When unstrained MoPt2 (Immm) is measured, the volume is 14.77 Å³/atom (diffraction). At the LDA level, MoPt2 (Immm) (under biaxial strain of +1.6% in the (100) plane) shows a volume of 15 Å³/atom.